First-principles data

According to r2SCAN+U, Y5Fe2O12 (C2/m) has a volume of 13 Å³ per atom.
According to r2SCAN+rVV10, Pd3Br2Cl4 (C2/m) has a formation energy of -0.6 eV per atom.
According to r2SCAN, Zn2PtZr (Fm-3m) has a net magnetic moment of 0.0 μB per atom.
According to r2SCAN, ScCoSi2 (Cmcm) has a density of 4.50 g/cm³, an energy above competing phases of 55 meV/atom, a cohesive energy of 5.18 eV/atom and a states at Fermi level of 0.45 per eV per atom.
At the r2SCAN level, Be3Ba2O5 (P321) shows a net magnetic moment of 0.0 μB per atom.
When TaTlS3 (Pnma) is measured, the band gap is 0.78 eV (chain structure of edge-sharing double octahedra, powder, optical measurement). According to r2SCAN+rVV10, TaTlS3 (Pnma) has a theoretical band gap of 1.0 eV.
At the HSE06 level, BeSiO3 (Aem2) shows a volume of 11 Å³ per atom.
At the HSE06 level, Pd3Se5Cl (P-1) shows a theoretical least direct gap of 1.44 eV.